- Ag₂Sn₂Te₃ in R3̄m, start: HSE06: G0W0@HSE06 smallest direct quasiparticle gap from G0W0 on top of HSE06 0.88 eV, G0W0 offset of the lowest direct gap above the band gap (HSE06 starting point) 0.10 eV
- Br₄FeNa₂ in Cmmm: r²SCAN+rVV10 magnetic moment per atom 0.00 μB per atom
- Ba₂F₁₂Rb₂V₃ in R3̄m: r²SCAN+U calculated E_g^dir 3.27 eV
- BaSb₂Zn in I4/mmm: DFT-r2SCAN mean atomic volume 30.3 Å^3/atom
- InKMgSb₂ in I4̄m2: HSEsol magnetic moment per atom 0.00 μB per atom
- Co₆Zn in R3̄, transition: Curie: PBE force theorem Curie–Weiss temperature from the magnetic force theorem 1347 K, magnon bandwidth from the magnetic force theorem 635 meV, force-theorem spin wave stiffness coefficient 580 meV Å²
- F₆SrTi in R3̄: DFT-r2SCAN calculated band-gap energy 5.53 eV
- MnTeO4 in I41md: r²SCAN+U maximum spin polarization of the current over all directions 0.0 %, max. AM spin splitting 0.00 eV, average altermagnetic spin splitting 0.000 eV, energy of the lowest non-altermagnetic order relative to the lowest altermagnetic order -62.1 meV per magnetic atom
- Ca₂NbO₆Rh in P2₁/c, gap: HSE06, wavelength: 589, thickness: 500: r²SCAN with independent particles and HSE06's gap, where absorption reaches 1 per μm photon energy at α = 1 × 10⁴ cm⁻¹ 1.51 eV
- TiNiSi-type LaPtSn: DFT-PBEsol mean atomic volume 23.4 Å^3/atom [measured: volume 23.63 Å³/atom (diffraction)]
- As₂K₄Zn in R3̄m: DFT-PBE density 2.35 g/cc, formation energy with respect to competing phases -68 meV atom⁻¹, cohesive energy of the solid 1.97 eV atom⁻¹
- BeCrN₄Sr₂ in Cmc2₁: DFT-PBEsol mean atomic volume 13.1 Å^3/atom
- CaCs₂F₆Mo in Fm3̄m: DFT-r2SCAN mean atomic volume 17.6 Å^3/atom
- GeLaPt₂Si in P4/nmm: DFT-r2SCAN density 11.09 g/cc, formation energy with respect to competing phases -1 meV atom⁻¹, cohesive energy of the solid 5.89 eV atom⁻¹, total density of states (TDOS) at E_F 0.51 per eV per atom
- Cl₃KV in P6₃/mmc: r²SCAN+rVV10 E_form -2.00 eV atom⁻¹ [measured: Cl3KV (phase not stated): formation enthalpy -235.1 kcal/mol]
- Be₂N₃V in Cc: DFT-r2SCAN density 3.54 g/cc, cohesive energy of the solid 5.51 eV atom⁻¹
- B₂Si₂Ta₃Zr₃ in Pm: DFT-PBE mean atomic volume 15.5 Å^3/atom
- EuLuN2 in P4/nmm: DFT-r2SCAN B_0 148 GPa
- EuGeLi₂ in Fm3̄m: DFT-r2SCAN density 5.24 g/cc, formation energy with respect to competing phases 17 meV atom⁻¹, cohesive energy of the solid 2.76 eV atom⁻¹, total density of states (TDOS) at E_F 0.19 per eV per atom
- MgS₂ in R3̄m: HSEsol mean atomic volume 20.1 Å^3/atom
- Cl₆HgNiRb₂ in Fm3̄m: r²SCAN+rVV10 maximum magnetic moment on an individual atom 1.53 Bohr magnetons, magnetisation μ_0M 0.00 T, energy by which FM order is favored over the best competing order -68 meV per magnetic atom
- F₃KPb in R3c, compare: mixture: DFT (LDA) V_LDA 17.87 Å^3/atom, LDA formation energy -2.651 eV atom⁻¹
- LaCuGa in Pnma: r²SCAN+rVV10 density 7.37 g/cc, formation energy with respect to competing phases -2 meV atom⁻¹, cohesive energy of the solid 4.30 eV atom⁻¹, total density of states (TDOS) at E_F 0.57 per eV per atom
- Bi₂MoO₆ in Cmce: DFT-HSE06 calculated band-gap energy 0.98 eV [measured: Bi2MoO6 (orthorhombic gamma phase (Aurivillius), Pca21): band gap 2.73 eV (powder, UV-Vis diffuse reflectance)]